DFT results

[HSE06] PbFe₂O₄ (space group P2₁, monoclinic): calculated band-gap energy = 3.95 eV
[r2SCAN+rVV10] NiCoMnMo₄B₇N₇S₈Cl₆ (space group P3, trigonal): calculated band-gap energy = 0.39 eV
[GW (G₀W₀@r2SCAN)] V₂O₅ (space group P321, trigonal): calculated band-gap energy = 3.98 eV; vs expt.: V2O5 (orthorhombic Pmmn): optical gap = 2.11 eV (powder, 300 K, UV-vis diffuse reflectance)
[r2SCAN+rVV10] HfP₂Se₆ (space group R3, rhombohedral): calculated band-gap energy = 1.90 eV
[r2SCAN] Cd₃IrO₆ (space group R3̄, rhombohedral): calculated band-gap energy = 0.60 eV
[r2SCAN] DyMnSi (space group Cmcm, orthorhombic) (remark: 4f levels left out): calculated band-gap energy = 0.00 eV
[r2SCAN+rVV10] Mn₃Se₂S (space group Cmcm, orthorhombic): calculated band-gap energy = 1.03 eV
[r2SCAN+U] Li2Ba5W2TeO15 (space group P63mc): calculated band-gap energy = 2.57 eV
[r2SCAN] Sr₄ZrN₄ (space group P2₁/c, monoclinic), no spin: calculated band-gap energy = 1.32 eV
[HSE06] BaSiN₂ (space group Cmce, orthorhombic): calculated band-gap energy = 4.12 eV; vs expt.: optical gap = 4.1 eV (roughly, at an unstated temperature)
[r2SCAN] Ge2ClF3 (space group P212121): calculated band-gap energy = 4.43 eV
[r2SCAN] Ba₂SrWO₆ (space group Fm3̄m, cubic): calculated band-gap energy = 3.26 eV
[HSE06] Al₃Sn₂F₁₇ (space group P1̄, triclinic): calculated band-gap energy = 6.57 eV
[HSE06] SrCd₂O₃ (space group Immm, orthorhombic): calculated band-gap energy = 1.99 eV
[HSE06] Sr₂Sb₂Te₃ (space group R3̄m, rhombohedral) (remark: without spin-orbit coupling): calculated band-gap energy = 0.00 eV
[r2SCAN+rVV10] ErZrSbO₅ (space group C2/c, monoclinic) (remark: 4f levels left out): calculated band-gap energy = 3.15 eV